Calculated properties

With r²SCAN, we obtain for RaSr2Se3 (space group P-3m1, no. 164) ((11-20) plane strained biaxially by +1%) (remark: without LO-TO splitting) an ω_max(Γ) of 176 cm⁻¹. Calculations on RuPdAs (space group F-43m) with HSE06 (remark: without LO-TO splitting) yield an ω_max(Γ) of 246 cm⁻¹. With r²SCAN, we obtain for V2Al3 (space group C2/m, no. 12) (remark: without LO-TO splitting) an ω_max(Γ) of 378 cm⁻¹. With PBEsol, we obtain for TiCoGe2Si2 (space group R3m, no. 160) (remark: without LO-TO splitting) an ω_max(Γ) of 421 cm⁻¹. Calculations on GeSi5 (space group I-4m2, no. 119) (at 3 gigapascals) with PBEsol (remark: without LO-TO splitting) yield an ω_max(Γ) of 513 cm⁻¹. With PET-MAD-S 1.6 (machine-learned potential), we obtain for BaScMg (space group Imma) (remark: without LO-TO splitting) an ω_max(Γ) of 195 cm⁻¹. With PBEsol, we obtain for Zr2Ag3 (space group I4/mmm) (remark: without LO-TO splitting) an ω_max(Γ) of 180 cm⁻¹. With r²SCAN, we obtain for RbSrCaO6I (space group R3, no. 146) (at 10 gigapascals) (remark: without LO-TO splitting) an ω_max(Γ) of 781 cm⁻¹. With PBEsol, we obtain for Li7O2Cl3 (space group I4/mmm, no. 139) (remark: without LO-TO splitting) an ω_max(Γ) of 599 cm⁻¹. With rVV10, we obtain for GeV2S4Se2 (space group P-3m1, no. 164) (remark: without LO-TO splitting) an ω_max(Γ) of 385 cm⁻¹. With PBEsol, we obtain for Hg4Se3Te (space group R3m) (+1.2% biaxial strain in the (11-20) plane) (remark: without LO-TO splitting) an ω_max(Γ) of 168 cm⁻¹. With SevenNet-0 (machine-learned potential), we obtain for CaLu2SnO6 (space group R3, no. 146) (remark: without LO-TO splitting) an ω_max(Γ) of 591 cm⁻¹. Calculations on TiCoGe (space group P-62m, no. 189) ((0001) plane strained biaxially by +1.2%) with r²SCAN (remark: doubtful; without LO-TO splitting) yield an ω_max(Γ) of 312 cm⁻¹. Calculations on α-nitrogen (N) with PBEsol+D3(BJ) (remark: without LO-TO splitting) yield an ω_max(Γ) of 2356 cm⁻¹. Experimentally, it has a highest zone-centre phonon of 2328 cm⁻¹ (Raman). Calculations on TiRuFeGe (space group F-43m) with HSE06 (remark: without LO-TO splitting) yield an ω_max(Γ) of 286 cm⁻¹. With rev-vdW-DF2, we obtain for CsHSe (space group I4mm) (remark: without LO-TO splitting) an ω_max(Γ) of 2303 cm⁻¹. With r²SCAN, we obtain for Be2SnSiAs4 (space group I-4) (+1.6% biaxial strain in the (110) plane) (remark: without LO-TO splitting) an ω_max(Γ) of 523 cm⁻¹. Calculations on CaFe2Si2 (space group I4/mmm, no. 139) (+2% axial strain along [100] at fixed cross-section) with PET-OMat-S (machine-learned potential) (remark: without LO-TO splitting) yield an ω_max(Γ) of 394 cm⁻¹. Calculations on TaO2 (space group P-3m1, no. 164) with rVV10 (remark: without LO-TO splitting) yield an ω_max(Γ) of 561 cm⁻¹. With GFN1-xTB (tight binding), we obtain for InGa2Al3As6 (space group P3m1, no. 156) ((0001) plane strained biaxially by +1.5%) (remark: without LO-TO splitting) an ω_max(Γ) of 349 cm⁻¹. Calculations on RuCuP (space group F-43m, no. 216) (in the unit cell of RuPdP) with PET-OMAD-S (machine-learned potential) (remark: without LO-TO splitting) yield an ω_max(Γ) of 329 cm⁻¹. Calculations on Ba2ZnO2Br2 (space group C2/m) with r²SCAN (remark: without LO-TO splitting) yield an ω_max(Γ) of 692 cm⁻¹. With r²SCAN, we obtain for Ba3Se2Te (space group P-3m1) (remark: without LO-TO splitting) an ω_max(Γ) of 149 cm⁻¹. Calculations on KYS2 (space group R-3m, no. 166) ((11-20) plane strained biaxially by +1%) with r²SCAN (remark: without LO-TO splitting) yield an ω_max(Γ) of 271 cm⁻¹. With r²SCAN, we obtain for RuAl5 (space group P-3m1, no. 164) (remark: without LO-TO splitting) an ω_max(Γ) of 361 cm⁻¹. With PBEsol, we obtain for K2PbSe2O8 (space group R-3m, no. 166) (remark: without LO-TO splitting) an ω_max(Γ) of 876 cm⁻¹. Calculations on CsRbAu2F8 (space group Imm2) with r²SCAN (remark: without LO-TO splitting) yield an ω_max(Γ) of 590 cm⁻¹. With PBEsol, we obtain for NbRhPtPd (space group I-4m2, no. 119) (remark: without LO-TO splitting) an ω_max(Γ) of 197 cm⁻¹. Calculations on AgNa2LaI6 (space group R3, no. 146) (in the unit cell of KNa2LaI6) with r²SCAN (remark: without LO-TO splitting) yield an ω_max(Γ) of 140 cm⁻¹. With r²SCAN, we obtain for NbAu2 (space group P6/mmm) (at 12 GPa) (remark: without LO-TO splitting) an ω_max(Γ) of 192 cm⁻¹. With PBEsol, we obtain for BaNiSn3 (space group I4mm, no. 107) (under biaxial strain of +2% in the (001) plane, other dimensions fixed) (remark: without LO-TO splitting) an ω_max(Γ) of 191 cm⁻¹. Calculations on Nb2S (space group P4/nmm, no. 129) with GFN1-xTB (tight binding) (remark: without LO-TO splitting) yield an ω_max(Γ) of 242 cm⁻¹.